Computed values

Ag$_2$CuF$_4$ [Cmce, no. 64] (+0.5% biaxial strain in the (001) plane) was studied in DFT (r2SCAN), where its hole effective mass (harmonic mean over directions) equals 1.748 m_e, its maximum local spin moment equals 0.716 Bohr magnetons, its E$_{strain}$ equals 0.119 meV atom⁻¹ and its direction-averaged in-plane stress σ$_{ip}$ (positive for tension) equals 0.336 GPa.
Hf5VC6 [C2/m] was studied in LAK, where its mean atomic volume equals 12.1 Å3/atom.
F$_2$GaO$_8$P$_2$Sr$_2$ [P2$_1$/c, no. 14] (+0.75% biaxial strain in the (001) plane) was studied in hybrid DFT (HSE06), where its mean atomic volume equals 13.0 Å3/atom.
Ca$_3$Cd$_2$Cu$_2$P$_4$ [P$\bar{3}$m1, no. 164] was studied in DFT (r2SCAN), where its theoretical minimum vertical band gap equals 1.046 eV.
Within hybrid DFT (HSE06), Mg$_2$O$_7$Ta$_2$ [C2/m, no. 12] is found to have a formation enthalpy of -2.92 eV/atom.
IrPd2NiSi4 [Pm] was studied in DFT (r2SCAN), where its density of states within about 0.4 eV of the Fermi energy equals 0.231 states/eV per atom.
Within DFT (LDA), C$_{12}$H$_{12}$N$_2$Te$_2$ [P$\bar{1}$, no. 2] (at 2 GPa) is found to have a theoretical band gap of 1.01 eV.
Within DFT (LDA), CGaHfMn [P$\bar{6}$m2, no. 187] (spins ferromagnetic) is found to have a density of states within about 0.2 eV of the Fermi energy of 0.631 states/eV per atom, a near-E$_F$ spin polarization of -26.72 % and a maximum local spin moment of 0.963 Bohr magnetons.
La$_2$P$_2$Pt [P6$_3$/mmc, no. 194] (on the lattice of La2PtAs2) was studied in hybrid DFT (HSE06), where its density of states within about 0.2 eV of the Fermi energy equals 0.084 states/eV per atom.
Within DFT-PBEsol, AlCu$_2$GaO$_4$ [R$\bar{3}$m, no. 166] is found to have a formation enthalpy of -1.74 eV/atom.
Within DFT-PBEsol, CsF$_6$GaHg [P312, no. 149] (+3% shear strain between [11-20] and [1-100]) is found to have an E$_{strain}$ of 0.474 meV atom⁻¹ and a tangential stress of 0.242 GPa.
NbCu2 [P6/mmm] was studied in DFT-PBEsol (remark: without LO-TO splitting), where its maximum zone-center phonon frequency (no LO-TO splitting) equals 253 cm⁻¹.
Within rSCAN, Pb4HgSe5 [R-3m] is found to have a theoretical band gap of 0.63 eV.
Within HSE06+D3, C$_{20}$H$_{10}$N$_2$ [P$\bar{1}$, no. 2] (at 4 GPa) (remark: doubtful: the cell isn't fully relaxed) is found to have a theoretical band gap of 1.26 eV.
gallium vanadate (GaVO$_4$) [C2/m, no. 12] was studied in CHGNet 0.3.0+D3(BJ) (machine-learned potential), where its modulus of rigidity (Hill average) equals 38.39 GPa, its VRH Young's modulus equals 103.6 GPa, its ν$_H$ equals 0.349, its polycrystalline P-wave velocity equals 6.140 km/s, its transverse sound velocity v$_t$ of the polycrystalline aggregate equals 2.957 km/s and its Debye temperature (elastic) equals 436.7 K.
ordered Ge$_{0.75}$Si$_{0.25}$C [Pm, no. 6] was studied in DFT-PBEsol, where its mean atomic volume equals 12.0 Å3/atom.
Ag$_5$AlPd [P1, no. 1] (at 4 GPa) was studied in DFT (r2SCAN), where its a-axis lattice constant equals 4.796 angstrom, its length of lattice vector b equals 4.939 angstrom, its c lattice constant equals 4.963 angstrom, its calculated density equals 9.962 g cm⁻³, its mean NN distance equals 2.738 angstrom and its shortest bond length from Pd to its first coordination sphere equals 2.681 angstrom.
C$_{10}$H$_4$P$_2$S$_2$ [P2$_1$/c, no. 14] was studied in HSE06+D3(BJ), where its CBM effective mass equals 1.05 m_e.
C$_4$H$_5$N$_3$O$_5$ [P$\bar{1}$, no. 2] (-3.6% biaxial strain in the (001) plane) was studied in HSE06+D3(BJ), where its mean atomic volume equals 9.7 Å3/atom. In experiments on unstrained C4H5N3O5 (P-1), the volume is 9.84 Å³/atom (170 K, diffraction).
CoPdSi$_4$ [R$\bar{3}$m, no. 166] was studied in RPA@r2SCAN, where its formation enthalpy equals -0.23 eV/atom.
Al$_2$Cu$_2$IrRu [Fmm2, no. 42] was studied in hybrid DFT (HSE06), where its mean atomic volume equals 13.5 Å3/atom.
Within rev-vdW-DF2, V5ReRu4 [P4/mmm] is found to have a density of states within about 0.2 eV of the Fermi energy of 1.462 states/eV per atom.
Within DFT-PBEsol, FeO$_6$Rb$_2$Se$_2$ [R$\bar{3}$m, no. 166] is found to have a magnetic moment of 0.36 μB per atom.
Within HSE06+D3, PtS$_8$Ti$_3$ [P$\bar{3}$m1, no. 164] (on the lattice of Hf3PtS8) is found to have a theoretical minimum vertical band gap of 1.248 eV.